First-principles data

[GGA-PBE] TiHfO4(010) surface (P2_12_12), t_film = 5.1 Å: electron affinity χ = 3.7 eV
[HSE06@PBE] Pb2SSe(110) surface (P4mm), t_film = 12.3 Å: theoretical lowest direct bandgap = 1.668 eV; vs lab value: bulk PbS0.5Se0.5 (alloy, Fm-3m): band gap = 0.33 eV (300 K)
[r²SCAN+SOC] SnPd2Li (Fm-3m): density of electronic states g(E) within roughly 0.4 eV on either side of the Fermi level = 0.398 states/eV per atom
[r²SCAN] Zn3MgCd8Pt2Pd2 (Fmm2): density of electronic states g(E) within roughly 0.4 eV on either side of the Fermi level = 0.339 states/eV per atom
[PET-OMAD-S (machine-learned potential)] AlScN2(11-20) surface (P3m1), t_film = 6.7 Å: surface energy γ = 1.5 J/m2
[GGA-PBEsol] AlIn2Sb2As(010) surface (Imm2), t_film = 19.9 Å: theoretical lowest direct bandgap = 0.348 eV
[GGA-PBE] HgMgSeTe(11-20) surface (R3m), t_film = 8.9 Å: theoretical band-gap energy = 1.5 eV
[GGA-PBEsol] CaNi2Si2 (I4/mmm), (100) surface, 3.9 Å film: surface energy γ = 1.5 J/m2
[GGA-PBE] TaNbW2O8 (Cmmm), (010) surface, 7.0 Å film: density of electronic states g(E) within roughly 0.2 eV on either side of the Fermi level = 0.322 states/eV per atom
[GGA-PBEsol] InSc2YN4 (C2/m): lattice constant a = 10.85 Å, b-axis length = 3.277 Å, unit-cell parameter c = 5.621 Å, mass density = 5.891 g cm⁻³, mean nearest-neighbour distance = 2.272 Å, β (conventional cell) = 99.49 degrees
[r²SCAN+rVV10] BiSbSe3 (R3m), sheet, 2 layers (remark: doubtful): ionisation energy = 5.7 eV
[GGA-PBEsol] hexagonal La2O2S, Y dopant on a La site (YLa), substituted fraction x = 1/12: lattice constant a = 4.000 Å, unit-cell parameter c = 6.854 Å, doped-site bond distance d_avg, averaged over the 4 nearest neighbours = 2.274 Å, relative change in volume per atom = -1.403 %
[DFT-LDA] Ba2N(11-20) surface (R-3m), t_film = 9.9 Å: surface energy γ = 0.7 J/m2
[GGA-PBEsol] SbTe2I (Pmma): lattice constant a = 11.56 Å, b-axis length = 4.256 Å, unit-cell parameter c = 5.663 Å, mass density = 6.005 g cm⁻³, mean nearest-neighbour distance = 2.888 Å, shortest interatomic distance d_min = 2.746 Å
[GGA-PBE] AuLaO2 (R-3m): lattice constant a = 3.901 Å, unit-cell parameter c = 18.00 Å, mass density = 7.724 g cm⁻³, mean nearest-neighbour distance = 2.132 Å
[GGA-PBEsol] In2Ga2P3Bi (Cm): shortest interatomic distance d_min = 2.365 Å